First-principles data

## NaAgClBr in R3m
PBEsol results
reciprocal of the direction-averaged inverse hole effective mass: 1.107 mₑ

## Cr3Mn3As2 in C2
PBE results
atomic volume: 12.7 A^3/atom

## Sc2PbSnO6 in Pmm2
SevenNet-l3i5 (machine-learned potential) results
heat of formation: -2.00 eV per atom

## TiNiGe2 in Pmn21, under uniaxial strain of -1.5% in the [100] direction
SevenNet-0 (machine-learned potential) results
remark: doubtful: it relaxed to a cell whose proportions differ from the given one's by over 8%
total energy per atom referenced to zero strain: 0.878 meV atom⁻¹
uniaxial stress (+ tensile, − compressive): -1.280 GPa

## magnesium sulphide (MgS) in P63mc
PBEsol results
atomic volume: 22.6 A^3/atom
expt.: MgS (Fm-3m): volume 17.61 Å³/atom (diffraction)

## InGa3Al2Sb6 in P3m1
r2SCAN results
calculated Eg^dir: 0.246 eV

## Co3ZnF8 in P2/m, under uniaxial strain of -3% in the [010] direction
PBE results
calculated bandgap energy: 0.45 eV

## Hg2STe in P-4m2, under uniaxial strain of +1.5% in the [001] direction
PBEsol results
average transverse strain: -0.619 %

## Sn3GeSe8 in C2/m
PBE+D3(BJ) results
atomic volume: 24.7 A^3/atom

## Pb4S2SeTe in P2/m, -0.5% biaxial strain in the (001) plane
PBE results
total energy per atom referenced to zero strain: 0.373 meV atom⁻¹
mean in-plane stress σ∥ (positive = tensile): -0.367 GPa

## tantalum(V) oxide (Ta2O5) in I4/mmm
PBE results
atomic volume: 18.8 A^3/atom
expt.: Ta2O5 (Pmmm): volume 12.73 Å³/atom (diffraction)

## H4MnO2Br2 in C2/m
r2SCAN results
remark: not the ground state
atomic volume: 14.7 A^3/atom